Al2InP2As in Cm by GGA-PBE -> cell length a 21.05 angstrom, lattice parameter b 4.042 angstrom, c-axis length 7.015 angstrom, angle between the a and c axes of the conventional cell 109.5 degrees
orthorhombic NiSiTi, (100)-oriented surface, film thickness 9.1 Å by LDA -> WF 4.79 eV
Al₂AsGaP₂ in Imm2, (010)-oriented surface, film thickness 11.7 Å by GGA-PBE -> surface formation energy 0.91 J m⁻²
In3Ga2AsSb4 in R3m by PET-OMat-S (machine-learned potential) -> bulk modulus B0 40 GPa
hexagonal vanadium disilicide, (0001)-oriented surface, film thickness 10.6 Å by PW91 -> WF 4.15 eV; vs measured: VSi2 (P6422): work function = 4.63 eV (photoemission in ultrahigh vacuum)
Pb₅S₄Se in C2/m, point defect v_S[0] (site 1 of 2), relative to the pure elements, supercell of 30 atoms by GGA-PBEsol -> defect formation energy 2.10 eV
ReRu₃ in P6₃/mmc, (0001)-oriented surface, film thickness 4.3 Å by GGA-PBEsol -> DOS near EF (about ±0.2 eV) 1.198 states/eV per atom
Cl₂N₂SnZr in C2/m by PET-OMat-S+D3(BJ) (machine-learned potential) -> volume 17.5 Å³ per atom
CuPt-ordered GaInSb₂ in R3m, point defect v_Ga[0], cell size N_atoms = 28 by GGA-PBE -> average outward breathing displacement of the defect's nearest neighbours -0.292 angstrom, maximum host-atom displacement 0.745 angstrom
Si2CGe in R3m, (11-20) surface, 3.4 Å film by LDA -> E_vac − E_CBM 4.33 eV
CsCuCl2Br in Cmcm, (100) surface, 7.2 Å film by GGA-PBEsol -> WF 5.45 eV
HfNi₂Si₂ in I4/mmm, point defect Hf_Ni[0], cell size N_atoms = 25 by r²SCAN -> DOS near EF (about ±0.4 eV) 0.415 states/eV per atom